DFT results

WAs2 [Cmc21] by LAK => near-Fermi-level density of states (DOS, window half-width ≈ 0.2 eV) 0.163 states/eV per atom
KZrS2 [R-3m] by OFR2 => near-Fermi-level density of states (DOS, window half-width ≈ 0.2 eV) 0.443 states/eV per atom, average v_F 4.729 10⁵ m/s
Zr3V2C3N2 [I4/mmm, tetragonal] by r2SCAN+SOC => near-Fermi-level density of states (DOS, window half-width ≈ 0.2 eV) 0.500 states/eV per atom
Zr2Pt2GaAl [P-6m2] by PBEsol => near-Fermi-level density of states (DOS, window half-width ≈ 0.2 eV) 0.537 states/eV per atom
TaSn2S6 [R-3, rhombohedral], +0.75% shear strain between [11-20] and [0001] by HSE06 => near-Fermi-level density of states (DOS, window half-width ≈ 0.2 eV) 0.190 states/eV per atom
Pb2ZnSnTe4 [P4/mmm], at 0.5 GPa by r2SCAN => near-Fermi-level density of states (DOS, window half-width ≈ 0.2 eV) 0.142 states/eV per atom
YRu3Si2 [P6/mmm], -1% biaxial strain in the (10-10) plane by r2SCAN (remark: doubtful) => near-Fermi-level density of states (DOS, window half-width ≈ 0.2 eV) 0.832 states/eV per atom
rock salt YS [Fm-3m, cubic] by HSE06 => near-Fermi-level density of states (DOS, window half-width ≈ 0.2 eV) 0.406 states/eV per atom, average v_F 9.703 10⁵ m/s, Hill-averaged shear modulus G_H 44.13 GPa, Hill-averaged Young's modulus 115.6 GPa, elastic tensor component C11 244.0 GPa, elastic tensor component C12 29.93 GPa; vs experimental value: shear modulus = 48.88 GPa (single crystal, isotropic average of ultrasonic single-crystal elastic constants), Young's modulus = 125.5 GPa (single crystal, isotropic average of ultrasonic single-crystal elastic constants), C11 = 250 GPa, C12 = 20 GPa
Hf3Ta3GeSi2 [P-62m, hexagonal] by HSE06 => near-Fermi-level density of states (DOS, window half-width ≈ 0.2 eV) 0.732 states/eV per atom
La4Ag3Au [P4/mmm, tetragonal] by LAK => near-Fermi-level density of states (DOS, window half-width ≈ 0.2 eV) 0.959 states/eV per atom
CuAgNi2Al2 [Amm2, orthorhombic] by r2SCAN => near-Fermi-level density of states (DOS, window half-width ≈ 0.2 eV) 0.438 states/eV per atom
Sr4In3Al [Pmm2, orthorhombic], +3.6% shear strain between [100] and [001] by LDA => near-Fermi-level density of states (DOS, window half-width ≈ 0.2 eV) 0.632 states/eV per atom, E_strain 1.096 meV/atom, shear stress 0.283 GPa